First-principles data

1. B2 RuAl in Pm-3m, -1.5% biaxial strain in the (110) plane: PBEsol density of states within about 0.2 eV of the Fermi level 0.754 states/eV per atom, mean Fermi velocity 5.780 10⁵ m/s, energy relative to the unstrained cell 8.217 meV/atom, mean in-plane stress, positive in tension -6.890 GPa
2. rhombohedral Cd3Mg2S5 in R3m: r2SCAN lowest optical phonon at the zone centre (negative if imaginary) 31.48 cm⁻¹, mean electronic relative permittivity 4.707, long-wavelength refractive index (mean over directions) 2.170, birefringence (extraordinary less ordinary index) -0.013
3. trigonal TaO2 (tantalum dioxide) in P-3m1: LDA calculated band gap 0.0 eV [expt.: TaO2 (P42/mnm): band gap 0.3 eV (film, spectroscopic ellipsometry)]
4. Ta2V3Fe in R-3m: PBEsol (remark: without LO-TO splitting) highest zone-center phonon frequency 415 cm⁻¹
5. monoclinic Ga4In2TeS3Se2 in Cm: rVV10 bulk modulus 26 GPa
6. trigonal Cd6S5Se in P3m1: PBEsol bulk modulus 60 GPa
7. tetragonal VNb2C3 in P4/mmm: HSE06 calculated band gap 0.0 eV
8. cubic SnNa2H6 in Fm-3m: PET-OMat-S (machine-learned potential) lowest optical phonon at the zone centre (negative if imaginary) -385.4 cm⁻¹
9. Ir2SbAsSe2 in P21, -2.25% uniaxial strain along [001], other dimensions held: PBEsol lowest optical phonon at the zone centre (negative if imaginary) 106.2 cm⁻¹, mean electronic relative permittivity 17.64, long-wavelength refractive index (mean over directions) 4.200
10. triclinic Tl4H4TeSe3 in P1: rVV10 calculated band gap 0.4 eV
11. orthorhombic Mg2CaSe2S in Imm2: PBEsol mean electronic relative permittivity 6.123, long-wavelength refractive index (mean over directions) 2.474
12. tetragonal Hf2Si (dihafnium silicide) in I4/mcm: PBEsol (remark: doubtful) density of states within about 0.4 eV of the Fermi level 0.441 states/eV per atom
13. orthorhombic ZrHfFe2Mn2Si4 in C222: r2SCAN longest distance from Si to its first shell of neighbours 2.363 Å
14. cubic TaSi in P2_13: r2SCAN bulk modulus 203 GPa
15. monoclinic In4Y3LaO12 in Pm: HSE06 volume 13 Å³ per atom
16. tetragonal Cu3Ge (copper germanide) in P4/mmm, keeping the Pd3Ge lattice: HSE06 calculated band gap 0.0 eV
17. hexagonal magnesium boron nitride, ε_biax = +1.6% in the (10-10) plane: HSE06 volume 13 Å³ per atom [expt.: unstrained Mg3BN3 (P63/mmc): volume 12.46 Å³/atom (diffraction)]
18. rhombohedral Hg2Cd3Se2Te3 in R3m: r2SCAN volume 33 Å³ per atom
19. tetragonal Cu5SbTe2 in I4/mmm: r2SCAN+rVV10 volume 19 Å³ per atom
20. tetragonal TaLiNaCsS4 in I-4, at 4 GPa: HSE06 calculated band gap 3.5 eV
21. rhombohedral TiLaP2 in R-3m: PET-OMAD-S (machine-learned potential) (remark: without LO-TO splitting) highest zone-center phonon frequency 319 cm⁻¹
22. monoclinic YNbO4 (yttrium niobate) in P2/c: SevenNet-0+D3(BJ) (machine-learned potential) volume 12 Å³ per atom [expt.: YNbO4 (C2/c): volume 12.22 Å³/atom (diffraction)]
23. alpha-PbO2-type SnO2 in Pbcn: PBEsol (remark: without LO-TO splitting) highest zone-center phonon frequency 713 cm⁻¹ [expt.: SnO2 (rutile, P42/mnm): highest zone-centre phonon 777 cm⁻¹ (single crystal, B2g mode)]
24. trigonal Al2BPAs2 in P3m1: PET-MAD-S 1.6 (machine-learned potential) formation energy -0.2 eV per atom
25. tetragonal ZnNi6W in P4/mmm, ε_biax = -1% in the (001) plane: HSE06 volume 11 Å³ per atom
26. tetragonal NbNaRb2O4 in I-42m: PBEsol volume 21 Å³ per atom
27. trigonal Ag2LaBaSb2 in P-3m1: r2SCAN resistivity at 300 K 123 μΩ cm
28. trigonal Ga2NAs in P3m1, ε_biax = +1% in the (0001) plane, all other strains zero: SCAN density of states within about 0.2 eV of the Fermi level 0.119 states/eV per atom, energy relative to the unstrained cell 2.511 meV/atom, mean in-plane stress, positive in tension 1.862 GPa
29. tetragonal Zn4MgTe5 in I-4m2: r2SCAN+rVV10 mean electron effective mass 0.13 electron masses
30. trigonal GaInPAs in P3m1: GFN1-xTB (tight binding) lowest optical phonon at the zone centre (negative if imaginary) 26.34 cm⁻¹
31. trigonal GaInBP3 in P3m1, under uniaxial strain of -3% in the [0001] direction, other dimensions fixed: LDA calculated band gap 0.2 eV
32. monoclinic SnGeS2 in Pm: rVV10 lowest optical phonon at the zone centre (negative if imaginary) 70.73 cm⁻¹, mean lattice thermal conductivity at 300 K 2.200 W/(m K), mean lattice thermal conductivity at 300 K with a single isotope of each element 2.236 W/(m K)